DFT results

Crystal; Space group; System; experimental value; Method; Result
LiAg₂; Fd3̄m, cubic; -1% biaxial strain parallel to (001); -; DFT-PBE; "density ρ 6.268 g cm⁻³; average nearest-neighbour interatomic distance 2.892 angstrom; shortest Li–X distance (X in the first shell) 3.211 angstrom; longest center-to-vertex distance in the Li coordination polyhedron 3.372 angstrom; perpendicular strain ε_⊥ along the (001) normal 1.229 %"
Ni₃Fe; R3̄m, rhombohedral; -; Ni3Fe (Pm-3m): ordered moment = 2.75 μB (for Fe, neutron diffraction); DFT-PBE; "DOS near E_F (about ±0.2 eV) 1.181 states/eV per atom; avg. Fermi velocity v_F 2.747 10⁵ m/s; spin polarisation of the electronic states near the Fermi level -65.41 %; largest local magnetic moment (spin contribution) 2.449 μ_B"